Computed values

[LDA] δ-Al3Ni2 in P-3m1, no. 164, at p = 2 GPa: volume = 12.9 Å³/atom
[LDA] wurtzite InN in P63mc: volume = 15.0 Å³/atom [experiment: volume = 15.39 Å³/atom (diffraction)]
[PW91+SOC] tetragonal PbTiO3 in P4mm (remark: doubtful: it relaxed to a cell whose proportions differ from the given one's by over 8%): volume = 14.0 Å³/atom [experiment: volume = 12.68 Å³/atom (298 K, diffraction)]
[PBE] antifluorite lithium sulfide, at p = 20 GPa: volume = 11.7 Å³/atom [experiment: Li2S (Fm-3m) at ambient pressure: volume = 15.62 Å³/atom (diffraction)]